Computed values

In the lab, WSe2 (hexagonal, P63/mmc) shows a density of 9 g/cm³. Within r²SCAN+D4, 3R-tungsten diselenide is found to have a mass per unit volume of 9.06 g/cm^3 and an E_compound − E_competing phases of -615 meV per atom. Within r²SCAN+rVV10, RbAuTe in P213 is found to have a ΔE_f of -0.65 eV atom⁻¹. Within r²SCAN+U, CuCrF5 in P-1 is found to have a mass per unit volume of 4.09 g/cm^3 and an E_compound − E_competing phases of 29 meV per atom. Fe2Sr3O5Br2 in No. 139 was studied in r²SCAN+U, where its ΔE_f equals -2.44 eV atom⁻¹. Ta2VO6 in Pnnm was studied in r2SCAN, where its ΔE_f equals -2.93 eV atom⁻¹. Pt4Na3K5As8 in No. 38 was studied in HSE06, where its computed band gap equals 0.00 eV. Within GW (G₀W₀@r²SCAN), lithium beryllium phosphate in No. 33 is found to have a computed band gap of 10.20 eV. Within r2SCAN, Sc2Ba2O5 in No. 55 is found to have a bulk modulus of 108 GPa. Within r²SCANh, MgBeH4 in I-4 is found to have a computed band gap of 5.54 eV. CoCl2·2H2O in No. 12 was studied in r²SCAN+U+rVV10, where its computed E_g^dir equals 3.49 eV. Measurements on Sr2FeMoO6 (I4/mmm) find a volume of 12.28 Å³/atom (diffraction). Within r²SCAN+U, tetragonal strontium ferromolybdate in No. 87 is found to have an atomic volume of 12.3 Å3/atom. LaCaAs in No. 129 was studied in HSE06, where its computed band gap equals 0.00 eV. Within r2SCAN, CrMnS2 in No. 12 is found to have an atomic volume of 17.1 Å3/atom. In the lab, PdHfSi (Pnma) shows a volume of 16.05 Å³/atom (diffraction). PdHfSi in No. 62 was studied in r2SCAN, where its atomic volume equals 16.0 Å3/atom. In experiments on Cs2HgCl4 (Pnma), the volume is 35.76 Å³/atom (295 K, diffraction). Cs2HgCl4 in C2221 was studied in r²SCAN+rVV10, where its atomic volume equals 35.3 Å3/atom. BaSO4 in I41/amd was studied in r2SCAN, where its magnetic moment equals 0.00 μB per atom.